Simulation summary

With PBEsol, we obtain for MgNi$_{3}$B (magnesium nickel boride) (Pm-3m) a B$_{0}$ of 167 GPa.

With HSE06, we obtain for KCuZrS$_{3}$ (potassium copper zirconium sulfide) (Cmcm) a volume of 22 Å^3/atom.

With r2SCAN, we obtain for ScHf3Si4 (Pm) a Drude plasma frequency calculated with r2SCAN of 3.10 eV, a 300 K resistivity of 8-nm-wide square nanowires calculated with the r²SCAN functional of 57.4 uOhm cm, a resistivity due to phonon scattering at 77 K, calculated with Ziman's formula of 4.00 uOhm cm, a r2SCAN Drude scattering time τ at room temperature of 15.4 fs, a phonon-limited temperature coefficient of resistivity α (r2SCAN, 300 K) of 0.395 % per K and a resistivity ratio of the least conductive to the most conductive direction at the r2SCAN level of 1.43.

Experimentally, HgSe (F-43m) has a bulk modulus of 50 GPa. Calculations on zinc-blende HgSe (F-43m) with r2SCAN+rVV10 yield a B$_{0}$ of 53 GPa.

With r2SCAN, we obtain for perovskite calcium ruthenium trioxide a B$_{0}$ of 194 GPa.

With optB86b-vdW, we obtain for H2 Sr2 Te1 (I4/mmm) a formation enthalpy of -1.1 eV atom⁻¹.

With r2SCAN, without spin-orbit coupling, over all directions, we obtain for Ge1 Mg2 N4 Si1 (Pc) an electron effective mass of 0.32 m_0.

Calculations on Zr$_{3}$CuC (zirconium copper carbide) (Cmcm) with PBEsol yield a phonon-limited electrical resistivity at room temperature in the lowest-resistivity direction of 37.56 uOhm cm, a ratio of the largest to the smallest principal resistivity of 1.15, a resistivity due to phonon scattering at 77 K, calculated with Ziman's formula of 5.74 uOhm cm, a phonon-limited (1/ρ)(dρ/dT) at room temperature of 0.379 % per K, an electron momentum relaxation time at room temperature (Drude model) of 14.0 fs and an unscreened plasma energy ħω_p calculated with the PBEsol functional of 2.97 eV.

With r2SCAN, we obtain for Nb4AlC3 (P63/mmc) a bandwidth of hyperbolic dispersion of 0.00 eV, a CIELAB chroma C*$_{ab}$ of 1, a CIE L* of 80, an a* (+ red, − green) of 1, a b* color value (+ yellow, − blue) of 1 and a smallest principal plasma frequency ħω_p of 2.13 eV.

Calculations on ZrV$_{3}$O$_{9}$ (zirconium vanadium oxide) (Cc) with r2SCAN+U yield a formation enthalpy of -2.7 eV atom⁻¹.

Calculations on BiMg$_{2}$FeO$_{6}$ (bismuth magnesium iron oxide) (R3) (double counting: following, bands: pbesol, kelvin: 600, wavelength: 633) with PBEsol+DMFT at 600 K with no U on the anions, paramagnetic, at long wavelengths yield a n(ω→0) from DMFT of 2.271.

With PBEsol, we obtain for Co3InSn2 (P6/mmm) a volume of 16 Å^3/atom.